Calculated properties

| Formula | Symmetry | Functional | Bulk modulus [GPa] | measured |
|---|---|---|---|---|
| MoP2 | C2/m | HSE06 | 204 | MoP2 (Cmc21): bulk modulus 238 GPa (equation-of-state fit to compression data) |